Calculated properties

Task: estimate the DFT (PBE) result for trigonal As2 Ga3 P1 [P3m1] (ε_biax = +1% in the (0001) plane).
Answer: strain normal to the (0001) plane -0.405 %

Task: estimate the SCAN result for cubic hafnium oxide.
Answer: hole mass (harmonic mean over directions) 0.704 m_e

Q: What does DFT (PBEsol) give for tetragonal Co3 Fe2 Ni3 [P-4m2] (ε_biax = -0.8% in the (001) plane)?
A: The volume is 10.5 Å³ per atom.

Q: What does DFT (PBE) give for monoclinic ordered Cd0.5Zn0.5O [Cm] (ε_biax = -1% in the (001) plane)?
A: The energy relative to the unstrained cell is 1.136 meV/atom and the mean in-plane stress, positive in tension is -1.210 GPa.

Q: What does PBE+D3(BJ) give for ScSbSeTe2 [R3m]?
A: The energy of formation is -0.78 eV per atom.

Q: What does DFT (PBEsol) give for Mg3ZnO4 [P4/mmm] (at 10 GPa) (remark: without LO-TO splitting)?
A: The top optical phonon is 634 cm⁻¹.

Task: estimate the DFT (PBE) result for orthorhombic Ge2 O6 Sn1 [C222] (remark: doubtful).
Answer: hole mass (harmonic mean over directions) 3.639 m_e

Task: estimate the DFT (PBE) result for rhombohedral ordered Mg0.5Zn0.5S [R-3m].
Answer: energy of formation -0.94 eV per atom

Task: estimate the r2SCAN meta-GGA result for cubic Cu1 Fe2 S4 [Fd-3m] (at a pressure of 1.5 GPa) (remark: doubtful: two programs disagree under PBEsol).
Answer: largest spin moment on one atom 1.586 μB

In experiments on GaSe (P63/mmc), the density is 5.03 g/cm³ (hexagonal) and a = 3.755, c = 15.94 Å (hexagonal).
Q: What does PBE+D3(BJ) give for beta-GaSe [P63/mmc] (started as P63/mmc)?
A: The density is 5.032 g/cm³, the mean distance to the nearest neighbour is 2.460 Å, the lattice constant a is 3.771 Å, the lattice constant c is 15.94 Å and the shortest distance from Ga to another atom is 2.443 Å.

Measurements on MoS1.5Se0.5 (alloy, P63/mmc) find an optical gap of 1.79 eV (1 layer, photoluminescence).
Task: estimate the GW (G₀W₀@LDA) result for trigonal ordered MoS1.5Se0.5 [P3m1] (+1.5% uniaxial strain parallel to [1-100]) (remark: doubtful).
Answer: theoretical band gap 1.11 eV

Task: estimate the DFT (PBEsol) result for TiGe [F-43m].
Answer: theoretical band gap 0.15 eV

Q: What does PBE+D3(BJ) give for a 2D sheet of Bi1 Sb1 Te3 (+3% in-plane biaxial strain)?
A: The ionization potential is 5.26 eV.

Task: estimate the LAK result for Ag3AuCu2Sn2 [Amm2] (at 20 GPa).
Answer: volume 16.0 Å³ per atom

Task: estimate the DFT (PBE) result for cubic Al1 Mn1 Pt1 Sn1 [F-43m].
Answer: density 9.436 g/cm³, mean distance to the nearest neighbour 2.828 Å, lattice constant a 6.531 Å and mean distance from the Pt site to its 8 nearest neighbours 2.828 Å

Q: What does DFT (PBEsol) give for tetragonal Hf2 O6 Pb1 Sr1 [P4_2/mcm]?
A: The mean electron mass is 0.69 electron masses.

Task: estimate the revTPSS result for cubic Co3 Fe5 [Im-3m].
Answer: net moment 2.33 μB per atom

In the lab, SnO2 (P42/mnm) shows a band gap of 3.54 eV.
Q: What does r2SCANh give for trigonal SnO2 (tin dioxide) [P3_221]?
A: The theoretical smallest direct gap is 3.178 eV.

Task: estimate the rigid-ion Morse (force field) result for orthorhombic barium titanate (ε_biax = +2.4% in the (001) plane) (remark: doubtful).
Answer: energy relative to the unstrained cell 15.22 meV/atom and mean in-plane stress, positive in tension 7.621 GPa

Task: estimate the PBE+D3(BJ) result for SbTaP2I2 [P-6m2] (at 1.5 GPa).
Answer: change in volume -3.714 %

Q: What does DFT (PBEsol) give for orthorhombic O9 Pb3 Ti2 Zr1 [Pmm2] (remark: doubtful)?
A: The mean electron mass is 1.07 electron masses.

Q: What does PBE+D3(BJ) give for orthorhombic Al1 B3 Ga2 P6 [Amm2]?
A: The volume is 19.8 Å³ per atom.

Q: What does DFT (PBE) give for orthorhombic N2 O3 Ti3 [Cmc2_1] (ε_biax = +1.6% in the (001) plane)?
A: The energy relative to the unstrained cell is 6.681 meV/atom and the mean in-plane stress, positive in tension is 5.723 GPa.

Experiment gives unstrained SiC (R3m) a volume of 10.35 Å³/atom (diffraction).
Q: What does Vashishta (force field) give for 4H-SiC [P63mc] (-1.5% biaxial strain in the (10-10) plane)?
A: The volume is 10.1 Å³ per atom.